First-principles data

| crystal | symmetry | system | theory | remark | formation energy [eV/atom] | measured |
|---|---|---|---|---|---|---|
| Al₂CuNi | P4/mmm | - | DFT-PBEsol | - | -0.45 | - |
| AlZnIr₄B₄ | C2/m | - | DFT-PBEsol | - | -0.39 | - |
| GaInAs₂ | Cm | - | DFT-PBE | doubtful: it includes the strain energy of another functional's geometry | -0.28 | - |
| Al₂Sc₂BiLa₃O₁₂ | P-4 | - | SevenNet-0 (machine-learned potential) | - | -3.12 | - |
| Hf₂InTlO₆ | Amm2 | - | DFT-PBEsol | doubtful | -2.37 | - |
| Ga₂AsP | Cm | - | DFT-PBEsol | - | -0.35 | - |
| Zn₂MgCdO₄ | Amm2 | - | MACE-MPA-0 (machine-learned potential) | - | -1.72 | - |
| Ga₃In₂AlSb₆ | P31m | - | PET-OMAD-S (machine-learned potential) | - | -0.09 | - |
| NbZrPbSrO₆ | P2/m | - | MACE-MPA-0 (machine-learned potential) | - | -2.72 | - |
| SnCdI₃Br | Cm | 2D form, 1 layer | PET-OMat-S (machine-learned potential) | doubtful: it includes the strain energy of another functional's geometry | -0.75 | - |
| Sc3Al2N5 | Immm | - | MACE-MPA-0 (machine-learned potential) | - | -1.56 | - |
| PtMnSeS₃ | - | 2D form | DFT-PBE | - | -0.42 | - |
| Al₂CoIr | Fm-3m | - | DFT-PBEsol | - | -0.79 | - |
| MoWSi₄ | Cmme | - | DFT-PBEsol | - | -0.53 | - |
| Al₂Ga₃PSb₄ | Cm | - | PET-OMat-S (machine-learned potential) | - | -0.18 | - |
| Zn₂CdMgSi₂O₈ | C2/m | - | DFT-r2SCAN | - | -2.32 | - |
| rutile (titania) | - | - | DFT-r2SCAN | doubtful: it includes the strain energy of another functional's geometry | -3.35 | formation enthalpy -943.9 kJ/mol (298 K, CODATA review of thermochemical data) |
| CdO | Fm-3m | - | DFT-PBEsol | - | -1.06 | formation enthalpy -61 kcal/mol, or -1.32 eV/atom (NaCl structure) |
| Hg3Bi2S2Cl8 | C2/m | - | r2SCAN+D3(BJ) | - | -0.94 | - |
| MoSeTe | P6₃mc | 2D form, 1 layer | DFT (LDA) | - | -0.45 | - |
| ZnSiN2 | P21/c | - | DFT (LDA) | doubtful: it includes the strain energy of another functional's geometry | -1.21 | - |
| Ni3Sn-type LaAl3 | P63/mmc | - | PET-MAD-S 1.6 (machine-learned potential) | - | -0.50 | formation enthalpy -176 kJ/mol, or -0.456 eV/atom (powder, direct calorimetry) |
| Co4NiCu | Cm | - | DFT-PBE | - | 0.05 | - |
| LaNi2P2 | I4/mmm | - | DFT-PBEsol | doubtful: it includes the strain energy of another functional's geometry | -1.07 | - |
| Ga₃InAl₄N₈ | P-4 | - | MACE-MPA-0 (machine-learned potential) | - | -0.90 | - |
| FePSe₃ | R-3 | - | r2SCAN+rVV10 | doubtful: it relaxed to a cell whose proportions differ from the given one's by over 8% | -0.15 | - |
| Bi₂NbTa | Pc | - | DFT-PBE | - | 0.41 | - |
| Ge2Sb2Te5 | Cm | - | DFT-PBE | - | -0.07 | Ge2Sb2Te5 (layered tetradymite-like, P-3m1): formation enthalpy -96.16 kJ/mol (298 K, silver-saturated, extrapolated from 455-505 K, EMF of galvanic cells) |
| SnGeSb₂Te₅ | Cm | - | r2SCAN+rVV10 | doubtful: it includes the strain energy of another functional's geometry | -0.09 | - |
| MoWO₆ | Pm | 2D form, 1 layer | vdW-DF-C09 | - | -2.10 | - |
| GaScO₃ | R3c | - | DFT-PBEsol | - | -2.75 | - |
| YMn6Ge6 | P6/mmm | - | DFT-PBEsol | doubtful: it includes the strain energy of another functional's geometry | -0.36 | - |